Calculated properties

formula	space group	system	method	remark	result	experiment
delafossite-type CuTaN2	-	+0.8% (10-10) biaxial strain	PET-OMAD-S (machine-learned potential)	-	volume 12.3 Å³ per atom	unstrained CuTaN2 (R-3m): volume = 12.38 Å³/atom (293 K, diffraction)
Cr3Ni2Ge	#122	-	GGA-PBE	-	largest spin moment on one atom 2.740 μB	-
HYO2	#62	-	GGA-PBEsol	-	lowest optical phonon at the zone centre (negative if imaginary) 74.55 cm⁻¹; mean electronic relative permittivity 3.583; long-wavelength refractive index (mean over directions) 1.893	-
K2RhF6	P-3m1	-	r²SCAN	-	net moment 0.11 μB per atom	-
LaAg3Si2	#191	-	r²SCAN	doubtful: it includes the strain energy of another functional's geometry	energy of formation -0.09 eV per atom	-
Ta2Ni2Ga	#127	-	GGA-PBE	-	energy of formation -0.24 eV per atom	-
rock-salt MgS	Fm-3m	-1% biaxial strain in the (001) plane	GGA-PBE	-	hole mass (harmonic mean over directions) 0.518 m_e	-
SiGe	P63/mmc	-2.4% uniaxial strain along [11-20]	LAK	-	calculated smallest direct gap 1.330 eV	-
Au3InSb	P2/m	-	GGA-PBEsol	-	lattice constant a 5.875 Å; lattice constant b 4.802 Å; lattice constant c 7.652 Å; density 12.74 g/cm³; mean distance to the nearest neighbour 2.772 Å; β of the conventional cell 92.23 °	-
YAu2Tl	#225	under 1.5 GPa pressure	r²SCAN	-	volume 21.5 Å³ per atom	-
BiSb5Te6	#156	+2.4% (0001) biaxial strain, out-of-plane dimension fixed	PET-OMAD-S+D3(BJ) (machine-learned potential)	-	energy relative to the unstrained cell 10.02 meV/atom; mean in-plane stress, positive in tension 2.089 GPa	-
NbOI2	#5	-	PBE0@PBE	-	calculated band gap 2.25 eV	NbOI2 (C2): optical gap = 1.74 eV (nanostructure, 100 nm, optical absorption)
HfSnO4	Cmmm	+0.8% biaxial strain in the (100) plane	GGA-PBE	-	volume 12.8 Å³ per atom	-
La5Pb3Cl	#193	-	PBE+D3(BJ)	doubtful: it includes the strain energy of another functional's geometry	energy of formation -0.98 eV per atom	-
NbW2CN2	P3m1	-	WC	-	calculated band gap 0.00 eV	-
Li4YTaO6	#5	+2.4% uniaxial strain parallel to [100]	GW (G0W0@PBE)	-	calculated band gap 5.94 eV	-
InPO4	P3121	-	SevenNet-0 (machine-learned potential)	-	shear modulus (Hill average) 13.65 GPa; Young's modulus (Hill average) 34.05 GPa; elastic constant C11 31.74 GPa; elastic constant C12 12.38 GPa; elastic constant C13 15.31 GPa; elastic constant C33 63.20 GPa	-
NbSi2C3	#119	under uniaxial strain of -3% in the [001] direction, other dimensions fixed	r²SCAN	-	mean distance to the nearest neighbour 1.914 Å; shortest distance from C to its first shell of neighbours 1.880 Å; longest distance from C to its first shell of neighbours 2.060 Å	-
Cs4SeS4	#215	-	PBEsol+D3(BJ)	-	bulk modulus 20 GPa	-
ordered GeZr0.5Ti0.5O3	#225	-	SevenNet-0 (machine-learned potential)	-	volume 12.9 Å³ per atom	-
antifluorite Na2S	#225	-1.6% (001) biaxial strain	GGA-PBE	-	energy relative to the unstrained cell 2.606 meV/atom; mean in-plane stress, positive in tension -1.012 GPa	-
MgAl2HfO6	P4/mmm	-	HSE06@PBE	-	calculated smallest direct gap 4.616 eV	-
Ag4SrCS	#187	-	PBE+D3(BJ)	doubtful: it includes the strain energy of another functional's geometry	energy of formation 0.51 eV per atom	-
Ni4As3Bi	#25	-1.5% uniaxial strain parallel to [100]	r²SCAN	-	density of states within about 0.2 eV of the Fermi level 0.555 states/eV per atom	-